Simulation summary

1. Sr3LaBi3 in C2: r²SCAN+rVV10 enthalpy of formation -1.20 eV/atom
2. HoSc2Mn9 in R-3m, #166: r²SCAN enthalpy of formation -0.08 eV/atom
3. Ti3Ru3AsP2 in Cm: r²SCAN+rVV10 enthalpy of formation -1.03 eV/atom
4. CsInO2 in I-42d: r²SCAN+rVV10 enthalpy of formation -1.73 eV/atom
5. La7Te8 in Cmcm, #63: r²SCAN+rVV10 enthalpy of formation -1.83 eV/atom
6. CoBe4B in R3m: r²SCAN enthalpy of formation -0.22 eV/atom
7. Si3F10 in P1, #1: HSE06 enthalpy of formation -3.14 eV/atom
8. YScO4H2 in R-3m, #166: r²SCAN enthalpy of formation -2.71 eV/atom
9. ScIrSe3 in Pna2_1, #33: r²SCAN+rVV10 enthalpy of formation -1.00 eV/atom
10. Li3Be2ZnAs3 in P3m1, #156: r²SCAN enthalpy of formation -0.54 eV/atom
11. SrCa3Al3Si5 in Pmm2, #25: r²SCAN enthalpy of formation -0.42 eV/atom
12. BaNb3O6 in P6_322, #182: r²SCAN enthalpy of formation -2.84 eV/atom
13. CoRh3O6 in R3, #146: r²SCAN enthalpy of formation -0.99 eV/atom
14. LiHgAsS4 in I-4: r²SCAN+rVV10 enthalpy of formation -0.42 eV/atom
15. NaBaNb2O6 in Fm-3m, #225: r²SCAN enthalpy of formation -2.95 eV/atom
16. hexagonal Na3P in P63/mmc: r²SCANh enthalpy of formation -0.47 eV/atom [expt.: formation enthalpy -32 kcal/mol (Na3As type)]
17. K2FeGeO4 in I-4, #82: r²SCAN+U enthalpy of formation -1.89 eV/atom
18. Mg2PdO4 in Cmmm, #65: r²SCAN enthalpy of formation -1.97 eV/atom
19. trirutile magnesium antimonate: r²SCAN enthalpy of formation -1.95 eV/atom [expt.: formation enthalpy -1743 kJ/mol (bystromite (tetragonal), powder, 298.15 K, high-temperature oxide melt solution calorimetry)]
20. LaYGa2O6 in Pmn2_1, #31: r²SCAN enthalpy of formation -2.97 eV/atom
21. BiRe4S8Br2 in P-1, #2: vdW-DF-cx enthalpy of formation -0.59 eV/atom
22. cesium perrhenate in I4_1/a, #88: PBE0 enthalpy of formation -1.90 eV/atom [expt.: CsReO4 (Pnma): formation enthalpy -1076 kJ/mol, or -1.859 eV/atom (298 K)]
23. wurtzite magnesia in P6_3mc, #186: r²SCAN0 enthalpy of formation -2.89 eV/atom [expt.: MgO (Fm-3m): formation enthalpy -601 kJ/mol (298 K)]
24. TiGaSi in Cmcm, #63: r²SCAN enthalpy of formation -0.51 eV/atom